Simulation summary

AlGa3Se6 (P1)
functional: B3LYP
lowest optical phonon frequency at Γ (imaginary shown as negative): 53.63 cm⁻¹

chalcopyrite silver indium telluride
functional: r²SCAN
lowest optical phonon frequency at Γ (imaginary shown as negative): 29.06 cm⁻¹
lattice thermal conductivity (κxx + κyy + κzz)/3 at 300 K: 2.316 W m-1 K-1
κ_lat ⊥ c at 300 K: 2.243 W m-1 K-1
Tr(κL)/3 at 300 K with zero isotopic mass variance: 2.322 W m-1 K-1
lab value: thermal conductivity 0.015 W/(cm K) (chalcopyrite), thermal conductivity 2.05 W/(m K) (polycrystal, 295 K, laser flash)

rhombohedral Hg4SSe2Te (R3m)
functional: PET-OMat-S (machine-learned potential)
lowest optical phonon frequency at Γ (imaginary shown as negative): 16.80 cm⁻¹

rhombohedral IrNiSn4 (R-3m)
functional: PET-OMat-S (machine-learned potential)
lowest optical phonon frequency at Γ (imaginary shown as negative): 63.85 cm⁻¹

trigonal InB3N2As2 (P3m1)
functional: r²SCAN
lowest optical phonon frequency at Γ (imaginary shown as negative): -174.1 cm⁻¹

hexagonal zinc telluride (P6_3mc), +2.25% shear strain between [1-100] and [11-20]
functional: GGA-PBEsol
lowest optical phonon frequency at Γ (imaginary shown as negative): 40.78 cm⁻¹
lattice thermal conductivity (κxx + κyy + κzz)/3 at 300 K: 16.86 W m-1 K-1
κ_lat ⊥ c at 300 K: 17.06 W m-1 K-1
lattice thermal conductivity κL along c at 300 K: 16.46 W m-1 K-1
Tr(κL)/3 at 300 K with zero isotopic mass variance: 17.47 W m-1 K-1
lab value: unstrained ZnTe (F-43m): thermal conductivity 18 W/(m K) (300 K); unstrained ZnTe (cubic, F-43m): thermal conductivity 0.18 W/(cm K), or 18 W/(m K) (300 K)

tetragonal ZrNi2Si2 (I4/mmm), at 10 GPa
functional: SevenNet-0 (machine-learned potential)
lowest optical phonon frequency at Γ (imaginary shown as negative): 129.1 cm⁻¹

trigonal Mg3Pb3Se5Te (P3m1), on the lattice of Mg3Cd3Se5Te
functional: GGA-PBEsol
lowest optical phonon frequency at Γ (imaginary shown as negative): -32.70 cm⁻¹

orthorhombic K2Li2SnTe4 (Fmm2), +3.6% biaxial strain in the (001) plane
functional: GGA-PBEsol
lowest optical phonon frequency at Γ (imaginary shown as negative): 41.11 cm⁻¹

AuCd-type MoPt, +3.6% shear strain between [010] and [001]
functional: HSE
lowest optical phonon frequency at Γ (imaginary shown as negative): 95.99 cm⁻¹

rhombohedral CaB2SiO6 (R-3), +1% biaxial strain in the (11-20) plane
functional: r²SCAN
lowest optical phonon frequency at Γ (imaginary shown as negative): 185.8 cm⁻¹
mean high-frequency relative permittivity: 2.959
n_avg (long-wavelength limit, mean over directions): 1.720

tetragonal tungsten phosphide (WP) (I4_1md)
functional: PET-OMat-S (machine-learned potential)
lowest optical phonon frequency at Γ (imaginary shown as negative): 106.6 cm⁻¹